HSEsol gives cubic Ca2Si a ΔHf of -0.49 eV atom⁻¹. Experiment gives Ca2Si (Pnma) a formation enthalpy of -168 kJ/mol (powder, 298 K, Knudsen effusion mass spectrometry and microbalance).

HSE gives Sr2AsI (#166) a computed smallest direct band-gap energy Eg,dir of 2.34 eV.

r²SCAN predicts that Au4O5Te (#119) has a ΔHf of -0.28 eV atom⁻¹.

r²SCAN predicts that the BaNdV2O6(110) surface (#123) has a work function Φ of 3.89 eV.

r²SCAN gives LaAlTiO5 (#15) (spin-unpolarized) an average volume per atom of 12.5 Å3/atom.

r²SCAN predicts that Fe3C4H6S3 (#12) has a maximum atomic magnetic moment μ_max of 2.91 Bohr magnetons and a magnetisation μ0M of 0.00 T.

r2SCAN+rVV10 predicts that Mg3VN2Se2 (P21/c) has an average volume per atom of 15.1 Å3/atom.

r2SCAN+U gives GaAlZrO5 (P-1) (no spin) a ΔHf of -3.09 eV atom⁻¹.

r²SCAN gives CuGePSe (#160) a net magnetic moment μ of 0.00 Bohr magnetons per atom.

r²SCAN gives CsMnIrH6 (P312) an average volume per atom of 14.3 Å3/atom.

r²SCAN gives Cs2BeO2 (#139) an average volume per atom of 24.4 Å3/atom.

r²SCAN predicts that Mg2Ru2O7 (#98) has an energy gain of the lowest magnetic state found (collinear or noncollinear) over the trial's own order of 0.0 meV per magnetic atom, a non-collinear energy gain ΔE at fixed cell and atomic positions of 0.0 meV per magnetic atom, an energy lowering from the most stable collinear to a non-collinear spin structure of 0.0 meV per magnetic atom, a noncoplanar stabilization energy relative to the most stable coplanar or collinear spin configuration of 0.0 meV per magnetic atom, a stabilisation of the most favourable collinear or non-collinear magnetic structure with respect to FM of 166 meV per magnetic atom and a magnetisation with non-collinear order allowed of 0.00 T.

r²SCAN gives Co3C (#62) a ΔHf of 0.23 eV atom⁻¹. In experiments on Co3C (Pnma), the formation enthalpy is 3.95 kcal/mol (298 K).

r²SCAN predicts that LiLuScTaO6 (#146) has a ΔHf of -3.36 eV atom⁻¹.

r²SCAN gives RuNb2O6 (#4) a computed smallest direct band-gap energy Eg,dir of 1.14 eV.

r²SCAN predicts that Ni5Zn (#193) has a ΔHf of -0.05 eV atom⁻¹.